{"formula": "CaYBiSe4", "sg": "P2/m", "xc": "the study of doping limits (r2SCAN+rVV10, against HSE06's band edges)", "upper limit of the Fermi level under n-type doping, measured down from the CBM [eV]": 0.63, "Fermi-level limit for hole doping, measured upward from the top of the valence band [eV]": 0.53, "larger of the n-type and p-type doping limits [eV]": 0.63}
{"formula": "Ni16Ti7SnO32", "sg": "P-43m", "xc": "DFT-HSE06", "remark": "the magnetic order is undecided", "maximum local magnetic moment [Bohr magnetons]": 1.71, "magnetisation μ_0M [T]": 0.32}
{"formula": "monoclinic Gd2MoO6", "xc": "a search for hops corrected in HSE06 (with a learned potential, which alone relaxed some or all structures)", "remark": "here with no correction for the supercell's size", "lowest barrier to long-range interstitial Cu migration with the HSE06 hybrid functional [eV]": 1.181}
{"formula": "Li7W5O16", "sg": "P1", "xc": "r2SCAN+U", "density [g/cc]": 6.56, "formation energy ΔE_cp relative to the most competing phases [meV atom⁻¹]": 88}
{"formula": "Fe3Al2Si3", "sg": "P-1", "xc": "DFT-r2SCAN", "shear modulus [GPa]": 132, "Young's modulus E [GPa]": 321, "expt.": "shear modulus 102 GPa (polycrystal, 98% dense, ultrasonic sound velocities), Young's modulus 249 GPa (polycrystal, 98% dense, ultrasonic sound velocities)"}
{"formula": "ScPtGa (210) surface", "sg": "Pnma", "xc": "BEEF-vdW, on RPBE's structures", "H adsorption energy (BEEF-vdW) [eV]": -0.33, "CH3 adsorption energy (BEEF-vdW) [eV]": 0.55, "BEEF-vdW adsorption energy difference E_ads(H) − E_ads(CH3) [eV]": -0.88}
{"formula": "Li2Si (0001) surface", "sg": "R-3m", "xc": "r2SCAN+rVV10", "surface energy per unit area [J/m2]": 0.47}
{"formula": "ZnRhB4C16N16", "sg": "C2/m", "case": "(112) surface", "xc": "r2SCAN+rVV10", "surface energy per unit area [J/m2]": 0.26}
{"formula": "CaGaP", "sg": "Pnma", "xc": "r2SCANh", "total magnetic moment per atom [μB per atom]": 0.00}
{"formula": "Ti6AuSb (210) surface", "sg": "Pm-3", "xc": "DFT-r2SCAN", "surface energy per unit area [J/m2]": 1.87}
{"formula": "Sc3CuO", "sg": "Pm-3m", "xc": "r2SCAN+rVV10", "E_form [eV atom⁻¹]": -1.40}
{"formula": "ZnInAlS4", "sg": "P2_1/m", "xc": "r2SCAN+rVV10", "cell volume per atom [Å3/atom]": 21.3}
{"formula": "Mn2Se3", "sg": "C2/m", "xc": "DFT-r2SCAN", "bulk modulus B_0 [GPa]": 44}
{"formula": "Bi2GeTe4", "sg": "R-3m", "case": "elements: Bi and Te", "xc": "DFT-r2SCAN", "lowest Bi–Te antisite pair formation energy [eV]": 1.36}
{"formula": "Ba2NbS4", "sg": "I4/mmm", "xc": "DFT-r2SCAN", "bulk modulus B_0 [GPa]": 65}
{"formula": "Ni2Rh3 (20-1) surface", "sg": "C2/m", "xc": "DFT-r2SCAN", "surface energy per unit area [J/m2]": 2.54}
{"formula": "LuTa3O9 (10-2) surface", "sg": "P2_1/m", "xc": "r2SCAN+rVV10", "surface energy per unit area [J/m2]": 1.16}
{"formula": "KPt2S3", "sg": "P-3m1", "xc": "r2SCAN+rVV10", "cell volume per atom [Å3/atom]": 22.7, "expt.": "KPt2S3 (R-3m): volume 22.63 Å³/atom (diffraction)"}
{"formula": "V2O5", "sg": "Pnma", "xc": "DD-r2SCANH", "computed VBM–CBM gap [eV]": 4.16, "expt.": "V2O5 (orthorhombic Pmmn): optical gap 2.08 eV (powder, 300 K, UV-vis diffuse reflectance)"}
{"formula": "LuBi15O24", "sg": "P1", "xc": "r2SCANh", "computed energy gap including spin-orbit interaction [eV]": 3.35, "density [g/cc]": 8.79, "formation energy ΔE_cp relative to the most competing phases [meV atom⁻¹]": 32}
{"formula": "Nb2PdAl3", "sg": "P6_3/mmc", "xc": "DFT-r2SCAN", "bulk modulus B_0 [GPa]": 168}
{"formula": "SrInF5", "sg": "C2/c", "xc": "r2SCAN+rVV10", "density [g/cc]": 5.62, "formation energy ΔE_cp relative to the most competing phases [meV atom⁻¹]": -7, "energy of cohesion [eV atom⁻¹]": 4.80}
{"formula": "PbZrO4", "sg": "P2/c", "xc": "HSE06 with spin-orbit coupling", "computed VBM–CBM gap [eV]": 3.31}
{"formula": "ordered Hf0.2Zr0.8N", "sg": "I4/m", "case": "point defect Be_i", "xc": "DFT-r2SCAN", "remark": "with one N atom pushed out of its site, with the framework broken", "Be–host binding energy for a single guest atom [eV]": -4.84}